DFT results

ZnSiO3 (space group R3c) | DFT (r2SCAN) (remark: without LO-TO splitting) | highest phonon wavenumber at q = 0 (without LO–TO splitting) 842 cm⁻¹
VGaRu2 (space group P4/mmm) | DFT (PBEsol) (remark: without LO-TO splitting) | highest phonon wavenumber at q = 0 (without LO–TO splitting) 276 cm⁻¹
TiNbGeC (space group P-3m1) | PET-OMat-S (machine-learned potential) (remark: without LO-TO splitting) | highest phonon wavenumber at q = 0 (without LO–TO splitting) 625 cm⁻¹
LiHfIrGe (space group F-43m) | DFT (PBEsol) (remark: without LO-TO splitting) | highest phonon wavenumber at q = 0 (without LO–TO splitting) 398 cm⁻¹
Cu2HgTiS4 (space group I-42m) | DFT (PBEsol) (remark: without LO-TO splitting) | highest phonon wavenumber at q = 0 (without LO–TO splitting) 410 cm⁻¹
HfAu2Mg (space group P4/mmm) | SevenNet-l3i5 (machine-learned potential) (remark: without LO-TO splitting) | highest phonon wavenumber at q = 0 (without LO–TO splitting) 224 cm⁻¹
ZnGeO3 (space group Amm2), +1.6% uniaxial strain along [010] | DFT (r2SCAN) (remark: without LO-TO splitting) | highest phonon wavenumber at q = 0 (without LO–TO splitting) 829 cm⁻¹
LaSc2F3At6 (space group Cm), in the LaY2F3At6 lattice | rVV10 (remark: doubtful: a control may not isolate what it is meant to, or may not be quite as described; without LO-TO splitting) | highest phonon wavenumber at q = 0 (without LO–TO splitting) 264 cm⁻¹
HfTi2GeO8 (space group Pmmm) | DFT (PBEsol) (remark: without LO-TO splitting) | highest phonon wavenumber at q = 0 (without LO–TO splitting) 848 cm⁻¹
CdBe4S2Se3 (space group Imm2), uniaxially strained by -3% along [010] | DFT (r2SCAN) (remark: without LO-TO splitting) | highest phonon wavenumber at q = 0 (without LO–TO splitting) 615 cm⁻¹
MgCd4Te5 (space group I-4m2) | DFT (r2SCAN) (remark: without LO-TO splitting) | highest phonon wavenumber at q = 0 (without LO–TO splitting) 267 cm⁻¹
B2NSb (space group I-42d) | DFT (PBEsol) (remark: without LO-TO splitting) | highest phonon wavenumber at q = 0 (without LO–TO splitting) 805 cm⁻¹
V4WFe (space group Cmmm) | DFT (r2SCAN) (remark: without LO-TO splitting) | highest phonon wavenumber at q = 0 (without LO–TO splitting) 343 cm⁻¹
Sr2Mg3O5 (space group Immm) | hybrid DFT (HSE06) (remark: without LO-TO splitting) | highest phonon wavenumber at q = 0 (without LO–TO splitting) 609 cm⁻¹
C3IN (space group P21/m), in the C3BrN lattice | rVV10 (remark: without LO-TO splitting) | highest phonon wavenumber at q = 0 (without LO–TO splitting) 2271 cm⁻¹
CrO2 (space group R3m) | r2SCAN+D3(BJ) (remark: without LO-TO splitting) | highest phonon wavenumber at q = 0 (without LO–TO splitting) 825 cm⁻¹; vs expt.: CrO2 (P42/mnm): highest zone-centre phonon = 682 cm⁻¹ (polarized Raman spectroscopy)